## WNb in Pm-3m, at 4 GPa
GGA-PBEsol results
density of states within about 0.2 eV of the Fermi energy: 0.553 states/eV per atom
average Fermi velocity: 8.609 10⁵ m/s

## WSSe in R3m
GGA-PBE results
remark: doubtful: it includes the strain energy of another functional's geometry
ΔEf: -0.68 eV/atom

## cubic BaCl2, uniaxial strain ∥ [001]: -0.75%
GGA-PBE results
ρ_calc: 3.465 g/cm3
mean NN distance: 3.188 angstrom
shortest Cl–neighbor distance in the first coordination shell: 3.188 angstrom
longest Cl bond length in the first coordination shell: 3.188 angstrom
mean strain normal to the load axis: 0.198 %
observed: unstrained BaCl2 (α, Pnma): density 3.86 g/cm³

## MnSeO4 in Cmcm, treated as non-magnetic
SCAN results
ΔE vs. FM start: 1344 meV per Mn atom

## NbNaO3 in R3m
PET-MAD-S 1.6+D3(BJ) (machine-learned potential) results
volume per atom: 12.3 Å^3/atom
observed: NbNaO3 (Pbcm): volume 11.88 Å³/atom (diffraction)

## PdNi3Si4 in Pm
GGA-PBEsol results
volume per atom: 12.5 Å^3/atom

## SnGe2O6 in C222, external pressure of 4 GPa
GGA-PBE results
remark: doubtful
reciprocal of the direction-averaged inverse hole effective mass: 3.330 m0

## Cu2MnNaF7 in C2/c
PBE+U results
volume per atom: 13.1 Å^3/atom

## In4PBiSb2 in Pmm2
PET-OMat-S (machine-learned potential) results
VRH shear modulus G: 18.98 GPa
Hill Young's modulus EH: 48.92 GPa
polycrystalline Poisson's ratio ν (Hill average): 0.289
polycrystalline longitudinal sound velocity: 3.364 km/s
isotropic aggregate VS: 1.834 km/s
Debye temperature (elastic): 186.8 K

## SiO2 in P6222
r²SCAN results
volume per atom: 13.6 Å^3/atom
observed: volume 13.23 Å³/atom (diffraction)

## SiAl7 in P4/mmm
PET-OMat-S (machine-learned potential) results
ΔEf: 0.04 eV/atom

## BiSc2SbSe4Te2, sheet
GGA-PBE results
remark: doubtful
valence band maximum below the vacuum level: 4.53 eV